Computed values

crystal, space group, case, functional, remark, result, measured
TaGe2 (tantalum digermanide), I4/mcm, -, PET-OMat-S (machine-learned potential), -, volume 18 Å³ per atom, TaGe2 (P6222): volume = 15.79 Å³/atom (diffraction)
Ge6SSeTe4, P3m1, -2% (0001) biaxial strain, DFT-HSE06, -, calculated band gap 0.3 eV, -
ordered BeZnS1.5Te0.5, Amm2, at a pressure of 4 GPa, DFT-r2SCAN, -, static dielectric constant 8, -
ordered KAl0.5In0.5Te2, I-42m, -, WC, -, formation energy -0.7 eV per atom, -
InGeGaTe3, I4mm, +1% (100) biaxial strain, r²SCAN+SOC, -, "energy relative to the unstrained cell 0.992 meV/atom; mean in-plane stress, positive in tension 0.589 GPa", -
In2GaAl3As6, P3m1, -, DFT-PBEsol, -, lowest optical phonon at the zone centre (negative if imaginary) 32.26 cm⁻¹; mean lattice thermal conductivity at 300 K 15.17 W/(m K); lattice thermal conductivity across the c axis at 300 K 18.80 W/(m K); mean lattice thermal conductivity at 300 K with a single isotope of each element 15.20 W/(m K), -
Ba2HfS2Se2, I4/mmm, +2.4% biaxial strain in the (001) plane, DFT-HSE06, -, strain normal to the (001) plane -1.262 %, -
fluorite-type cobalt disilicide, Fm-3m, +2% biaxial (111) strain at constant perpendicular cell length, DFT-PBEsol, -, phonon-limited resistivity at 300 K 11 μΩ cm, "unstrained CoSi2 (Fm-3m): resistivity = 15 μΩ cm (single crystal, 298 K, high residual resistivity from defects)"
ordered In0.6Al0.4P0.6As0.4, R3m, -, r²SCAN+rVV10, doubtful: it includes the strain energy of another functional's geometry, formation energy -0.4 eV per atom, -
Nb4Rh4Sn3Sb, P-43m, -1% (111) biaxial strain, DFT-HSE06, -, calculated band gap 0.0 eV, -
Rh4NiAu, P4/mmm, -, DFT-PBEsol, -, lowest optical phonon at the zone centre (negative if imaginary) 79.01 cm⁻¹, -
MnP-type nickel monosilicide, -, -1% (100) biaxial strain, DFT-HSE06, -, lowest optical phonon at the zone centre (negative if imaginary) 163.2 cm⁻¹, -
Si5GeSn4, R3m, -, DFT-r2SCAN, -, lowest optical phonon at the zone centre (negative if imaginary) 41.09 cm⁻¹, -
Zn3GaO4, I-42m, -, DFT-PBEsol, -, volume 12 Å³ per atom, -
Mg2AlNbO6, R3, -, DFT-HSE06, -, calculated smallest direct gap 5.629 eV; hole mass (harmonic mean over directions) 1.596 m_e, -
TiNbNi, Ima2, -, DFT-r2SCAN, -, volume 15 Å³ per atom, -
Na2PdSe2, Cmc21, -, DFT-r2SCAN, -, highest zone-centre vibration of the computed cell 236.7 cm⁻¹, -
damiaoite (PtIn2), -, -1.2% (111) biaxial strain, DFT-PBEsol, -, volume 21 Å³ per atom, unstrained PtIn2 (Fm-3m): volume = 21.37 Å³/atom (diffraction)
AgSb3, R-3m, -, r²SCAN+D3(BJ)-ATM, -, density of states within about 0.2 eV of the Fermi level 0.489 states/eV per atom; mean Fermi velocity 10.16 10⁵ m/s, -
AlLa, Pm-3m, -, DFT-PBEsol, -, volume 26 Å³ per atom, -
NbWO4, P2/m, -, BEEF-vdW, -, density of states within about 0.2 eV of the Fermi level 0.504 states/eV per atom, -
HfPtNi2, P4/mmm, fixed HfPtPd2 cell, DFT-PBEsol, without LO-TO splitting, highest zone-center phonon 162 cm⁻¹, -
ordered MgZn0.5Cd0.5PtO4, Imm2, -, AM05, -, hole mass (harmonic mean over directions) 1.797 m_e, -
Ba3Bi2, P-3m1, -, DFT-r2SCAN, without LO-TO splitting, highest zone-center phonon 96 cm⁻¹, -